Simulation summary

Experiment gives CeRh2 (Fd-3m) a band gap of 0 eV (MgCu2 type, a metal, no gap). r2SCAN predicts that CeRh₂ in Fd-3m, No. 227 has a computed band gap of 0.0 eV.
HSE06 predicts that Cu₃GaS₄ in I-42m, No. 121 has a computed band gap of 0.0 eV.
HSE06 predicts that Ca₂Li₄MgN₆Si₂ in C2/m, No. 12 has a computed band gap of 4.6 eV.
HSE06 predicts that Be₂Te₃Zn in Cc, No. 9 has a computed band gap of 2.7 eV.
G0W0 with spin-orbit coupling predicts that Hf₂O₇Sr₃ in Ccce, No. 68 has a computed band gap of 6.2 eV.
r2SCAN gives Mn₂NbS₆ in C2/m, No. 12 a computed band gap of 0.0 eV.
r2SCAN+rVV10 gives rubidium permanganate in P2₁/c, No. 14 a computed band gap of 2.2 eV.
r2SCAN+rVV10 predicts that Ba₄Bi₂O in I4/mmm, No. 139 has a computed band gap of 0.8 eV.
HSE06 predicts that TaMo2O6 in P42/mnm has a computed band gap of 0.9 eV.
r2SCAN gives X2-scandium oxyorthosilicate in C2/c, No. 15 a computed band gap of 5.1 eV.
r2SCAN+U+rVV10 predicts that Br₆CrTi in P-31c, No. 163 has a computed band gap of 1.3 eV.
r2SCAN+rVV10 gives Pt₅SbSi in P4/mmm, No. 123 a computed band gap of 0.0 eV.
HSE06 gives CoCs₂Ni₂Se₄ in P-1, No. 2 a computed band gap of 2.1 eV.
In experiments on HoFeO3 (Pnma), the optical gap is 2.07 eV (taking the gap as direct, at room temperature, from a Tauc plot of absorbance, on a polycrystal). HSE06 predicts that HoFeO3 in Pnma (remark: 4f levels left out) has a computed band gap of 3.6 eV.
HSE06 gives sodium yttrium bromide in P2₁/c, No. 14 a computed band gap of 5.5 eV.
GW (G0W0 from r2SCAN) gives CaSnSr in Pnma, No. 62 (start: r²SCAN) a computed band gap of 0.8 eV.
When BaIn2Sb4 (Pnma) is measured, the band gap is 0.1 eV (approximate). G0W0 with spin-orbit coupling gives BaIn₂Sb₄ in Pnma, No. 62 a computed band gap of 0.5 eV.
As measured, WTe2 (1T', 6-layer polytype) has a band gap of 0.06 eV (quantum spin Hall monolayer on bilayer graphene/6H-SiC, ARPES). r2SCAN+rVV10 predicts that 2H-tungsten ditelluride has a computed band gap of 1.0 eV.
r2SCAN+rVV10 predicts that Ag₂SiTe₃ in Imm2, No. 44 has a computed band gap of 0.0 eV.
r2SCAN predicts that Co₈CuZr₃ in R3m, No. 160 has a computed band gap of 0.0 eV.
In experiments on CuBr (F-43m), the band gap is 2.94 eV (298 K). r2SCAN+rVV10 gives γ-CuBr in F-43m a computed band gap of 0.9 eV.
DD-RSH-CAM with spin-orbit coupling gives SiBrCl2 in P21/c a computed band gap of 7.9 eV.
HSE06 gives Al₄O₈Ti in C2/m, No. 12 a computed band gap of 4.2 eV.
HSE06 predicts that GaPSe2S2 in P21/c has a computed band gap of 2.9 eV.
HSE06 predicts that AuBaNSr in R3m, No. 160 has a computed band gap of 1.3 eV.
HSE06 predicts that CdMg₅O₆ in C2/m, No. 12 has a computed band gap of 4.5 eV.
HSE06 predicts that SrZrF6 in Cmme has a computed band gap of 8.7 eV.
HSE06 predicts that Br₄Cu₂Hg in I-42m, No. 121 has a computed band gap of 1.5 eV.
r2SCAN+U gives Cs₂F₅V in P4/mmm, No. 123 a computed band gap of 2.0 eV.
r2SCAN gives Hf2MnB2 in P4/mbm a computed band gap of 0.0 eV.
HSE06 predicts that Pb2MgWO6 in Fm-3m has a computed band gap of 3.5 eV.
HSE06 gives GeK₂MgSe₄ in I-42m, No. 121 a computed band gap of 2.9 eV.